First-principles data

Formula  Symmetry  Case  Theory  Remark  Result  measured
K2MnH5  P4/mmm  -  WC  not the ground state  total magnetic moment per atom 0.00 μB/atom  -
Heusler MgPd2In  -  with the lattice vectors of TiPd2In  DFT-r2SCAN  without LO-TO splitting  highest optical phonon frequency at Γ 252 cm^-1  -
NiB4  R-3m  -  SG4  -  computed bandgap 0.00 eV  -
Y4SiGe3O14  Pm  -  DD-RSH-CAM  -  computed bandgap 7.82 eV  -
CaNiN  P4_2/mmc  -  WC  -  average volume per atom 14.4 A^3/atom  volume 14.98 Å³/atom (diffraction)
RbRhTe2  R-3m  -  DFT-r2SCAN  -  lowest q = 0 optical phonon frequency ν_opt (minus sign if imaginary) 63.34 cm^-1  -
Pb2ZnSnSe4  P2/m  -  DFT-PBEsol  -  lowest q = 0 optical phonon frequency ν_opt (minus sign if imaginary) -40.88 cm^-1  -
YLu3Sb2S2  Cm  -  DFT-r2SCAN  -  enthalpy of formation -1.66 eV atom⁻¹  -